{"compound": "TiAl2", "space_group": "I4/mmm, No. 139", "method": "PBE", "mean atomic volume [Å3/atom]": 16.3, "observed": "TiAl2 (Cmmm): volume = 16.09 Å³/atom (diffraction)"}